| crystal | space group | system | method | remark | average volume per atom [Å³ per atom] | experiment |
|---|---|---|---|---|---|---|
| PbTiO2S | P4/mmm | - | DFT-PBE | - | 16 | - |
| EuO | Fm-3m | +1% uniaxial strain along [111] | DFT-PBE | - | 16 | unstrained EuO (Fm-3m): volume 17.01 Å³/atom (diffraction) |
| LaTaO4 | P-4m2 | - | optB88-vdW | - | 13 | LaTaO4 (Cmc21): volume 13.72 Å³/atom (diffraction) |
| tetragonal bismuth(III) oxychloride | - | - | DFT (LDA) | - | 18 | volume 18.52 Å³/atom (diffraction) |
| wurtzite Si0.5Ge0.5 | P6_3mc | - | GFN1-xTB (tight binding) | - | 23 | - |
| orthorhombic Ni3Sb | - | - | DFT-PBE | - | 13 | volume 13.02 Å³/atom (diffraction) |
| triiron aluminide | Fm-3m | - | DFT (LDA) | - | 11 | - |
| BaPbH6 | R-3m | at 12 GPa | WC | - | 11 | - |
| Sn5MgO6 | P4mm | biaxially strained by +2.25% in the (001) plane | r2SCAN+D3(BJ) | - | 18 | - |
| CsVBr3 | P63/mmc | spins alternating (0001) planes | DFT-PBEsol | - | 30 | CsVBr3 (P63/mmc): volume 31.36 Å³/atom (diffraction) |
| CaMnBi2 | P4/nmm | +1.2% biaxial strain in the (100) plane | MACE-MPA-0 (machine-learned potential) | - | 28 | unstrained CaMnBi2 (P4/nmm): volume 28.05 Å³/atom (diffraction) |
| rock salt zinc monosulfide | - | - | DFT (LDA) | - | 15 | ZnS (16-layer polytype, P63mc): volume 19.78 Å³/atom (diffraction) |
| NbAl | Cmmm | - | DFT-PBE | - | 17 | - |
| Zr6CN3 | R3 | biaxially strained by -3% in the (0001) plane | DFT-PBE | - | 14 | - |
| Cu3Au-type Pt3In | - | biaxially strained by +1.6% in the (111) plane | SevenNet-l3i5 (machine-learned potential) | - | 17 | unstrained Pt3In (Pm-3m): volume 15.86 Å³/atom (diffraction) |
| GdFeO3-type lanthanum vanadium trioxide | - | biaxially strained by +0.5% in the (001) plane | SevenNet-0 (machine-learned potential) | - | 13 | unstrained LaVO3 (Pnma): volume 12.11 Å³/atom (diffraction) |
| Sn2STe | Cm | -2% uniaxial strain along [100] | DFT-PBE | doubtful | 28 | - |
| hafnium(IV) silicate | F-43m | biaxially strained by -0.75% in the (001) plane | DFT-PBE | - | 23 | unstrained HfSiO4 (I41/amd): volume 10.73 Å³/atom (diffraction) |
| CsRbBi2F8 | P2/m | - | DFT-PBEsol | - | 19 | - |
| CuBiF4 | R-3m | - | DFT-r2SCAN | - | 14 | - |
| Cs4MgAs2Cl12 | R-3m | -0.5% biaxial strain in the (10-10) plane | MACE-MPA-0 (machine-learned potential) | - | 32 | - |
| Sn2Ge3S5 | C2/m | - | DFT-PBE | - | 22 | - |
| Ni2InSb | Fm-3m | at 8 GPa | MACE-MPA-0 (machine-learned potential) | - | 15 | - |
| SnSiC2 | P-4m2 | - | PET-OMAD-S (machine-learned potential) | - | 13 | - |
| cubic thallium monoiodide | - | - | DFT (LDA) | - | 33 | volume 36.99 Å³/atom (diffraction) |
| Ba2PbZrO6 | P4/mmm | - | DFT-PBE | - | 16 | - |
| ordered Ge0.9375Si0.0625 | Pm | at 1 GPa | Tersoff (force field) | - | 22 | - |
| Ba3SrTa2O9 | P6_3/mmc | biaxially strained by -2.4% in the (10-10) plane | PET-OMAD-S+D3(BJ) (machine-learned potential) | - | 16 | unstrained Ba3SrTa2O9 (P63/mmc): volume 16.34 Å³/atom (diffraction) |
| K3RbNa4Te4 | P-43m | - | DFT-PBEsol | - | 39 | - |
| ordered Sn0.5Ge0.5Se | Pmn2_1 | biaxially strained by +1.6% in the (010) plane | rev-vdW-DF2 | - | 26 | - |
| CuGaSe2 | P63/mmc | -1.5% biaxial strain in the (0001) plane | MACE-MPA-0 (machine-learned potential) | - | 23 | unstrained CuGaSe2 (I-42d): volume 21.76 Å³/atom (293 K, diffraction) |
| strontium dihydride | Fm-3m | - | DFT-r2SCAN | - | 17 | SrH2 (Pnma): volume 14.93 Å³/atom (293 K, diffraction) |